[r2SCAN meta-GGA] Ti4N5 (I4/m): volume = 10.2 Å³ per atom
[HSE06 hybrid DFT] KCu3Te3 (P21/m): volume = 28.8 Å³ per atom
[r2SCAN meta-GGA] Gd4Si3 (I-43d): volume = 25.0 Å³ per atom
[r2SCAN+U+rVV10] Mg2VI6 (C2/m): volume = 33.8 Å³ per atom
[r2SCANh] HoAgS2 (P43212): volume = 22.3 Å³ per atom [experiment: HoAgS2 (P21): volume = 21.78 Å³/atom (diffraction)]
[r2SCAN meta-GGA] La3RuIn (Ama2), no spin: volume = 31.9 Å³ per atom
[r2SCAN meta-GGA] MnAlSn (P4/nmm): volume = 18.3 Å³ per atom
[r2SCAN+rVV10] CdIn3Sb3Te (R3m): volume = 34.8 Å³ per atom
[r2SCAN+U] Sr2Ti3O8 (C2/m): volume = 11.8 Å³ per atom
[r2SCAN meta-GGA] Cu2CdSnSeS3 (Cm): volume = 22.0 Å³ per atom
[r2SCAN meta-GGA] Bi2IrO6 (P42/mnm): volume = 14.1 Å³ per atom
[r2SCAN meta-GGA] Ca2BiScO6 (P21/c): volume = 12.8 Å³ per atom
[r2SCAN meta-GGA] Nb2B (I4/mcm): volume = 13.7 Å³ per atom
[r2SCAN meta-GGA] Sc3SiS2 (Immm): volume = 18.7 Å³ per atom
[r2SCAN meta-GGA] 1T-HfTe2: volume = 32.5 Å³ per atom
[r2SCAN0] Ba5Si8O21 (C2/c): volume = 15.5 Å³ per atom [experiment: volume = 15.52 Å³/atom (diffraction)]
[r2SCAN meta-GGA] Ag2HfIn (Fm-3m): volume = 19.0 Å³ per atom
[rev-vdW-DF2] tetradymite (Bi2Te2S) (R-3m): volume = 31.8 Å³ per atom [experiment: volume = 32.29 Å³/atom (diffraction)]
[r2SCAN0] AgIrF7 (Pnma): volume = 15.5 Å³ per atom [experiment: volume = 15.35 Å³/atom (diffraction)]
[r2SCAN meta-GGA] chalcopyrite CuInS2 (I-42d): volume = 21.2 Å³ per atom [experiment: volume = 21.04 Å³/atom (diffraction)]
[HSE06 hybrid DFT] Pb3(AsO4)2 (P21/c): volume = 15.9 Å³ per atom [experiment: volume = 15.04 Å³/atom (diffraction)]
[r2SCAN+U+rVV10] Cs3Mo2Br9 (P63/mmc): volume = 33.5 Å³ per atom [experiment: volume = 33.06 Å³/atom (diffraction)]
[r2SCAN meta-GGA] ScZr2Sb (Cmcm): volume = 23.5 Å³ per atom
[r2SCAN meta-GGA] NaCu2O2 (Pnma): volume = 11.8 Å³ per atom